Simulation summary

Within r²SCAN+rVV10, Y6Te5S (C2/m) is found to have a mean atomic volume of 27.7 Å3/atom.
Within DFT (r2SCAN), potassium zinc fluoride (K$_4$ZnF$_6$) (R-3c, #167) is found to have a mean atomic volume of 16.4 Å3/atom.
Within DFT (r2SCAN), the Ca-Au-Ga compound Ca$_3$Au$_2$Ga$_7$ (R-3m, #166) is found to have a mean atomic volume of 19.6 Å3/atom.
Ba2Ag2Zn15 (R-3m) was studied in DFT (r2SCAN), where its mean atomic volume equals 17.8 Å3/atom.
the Sr-Mg-Zn-Ga compound SrMgZnGa$_2$ (I-4m2, #119) was studied in DFT (r2SCAN), where its mean atomic volume equals 21.9 Å3/atom.
Within DFT (r2SCAN), Rh$_2$Cm$_5$O$_{12}$ (C2/m, #12) is found to have a mean atomic volume of 14.0 Å3/atom.
elemental antimony (Sb) (Pm-3m, #221) was studied in r²SCAN+rVV10, where its mean atomic volume equals 29.0 Å3/atom. In the lab, it shows a volume of 31.55 Å³/atom (diffraction).
KCeB12 (Fm-3m) was studied in DFT (r2SCAN), where its mean atomic volume equals 10.3 Å3/atom.
magnesium manganese indium selenide (MgMnIn$_4$Se$_8$) (R3m, #160) was studied in r²SCAN+rVV10, where its mean atomic volume equals 25.5 Å3/atom.
Within DFT (r2SCAN), the Sc-Rh-In compound ScRh$_2$In (P4/mmm, #123) is found to have a mean atomic volume of 16.3 Å3/atom.
Within DFT (r2SCAN), lithium molybdenum oxide (Li$_4$Mo$_5$O$_{17}$) (P-1, #2) is found to have a mean atomic volume of 12.0 Å3/atom.
Cs$_2$Ga$_6$Ge$_3$S$_{14}$ (P-3m1, #164) was studied in r²SCAN+rVV10, where its mean atomic volume equals 24.5 Å3/atom.
Zr5Co4Pt (P4/mmm) was studied in DFT (r2SCAN), where its mean atomic volume equals 17.0 Å3/atom.
Pr$_4$SiBr$_6$ (Pbam, #55) was studied in r²SCAN+rVV10, where its mean atomic volume equals 37.5 Å3/atom.
the Pd-Au-Al compound PdAu$_6$Al$_2$ (C2/m, #12) was studied in DFT (r2SCAN), where its mean atomic volume equals 16.5 Å3/atom.
CoNi6Rh (P4/mmm) was studied in DFT (r2SCAN), where its mean atomic volume equals 11.1 Å3/atom.